Calculated properties

crystal  functional  remark  highest phonon wavenumber at q = 0 (without LO–TO splitting) [cm^-1]  experimental value
zinc-blende gallium(III) antimonide  optB88-vdW  without LO-TO splitting  215  highest zone-centre phonon 225.6 cm⁻¹ (zinc blende, Raman scattering)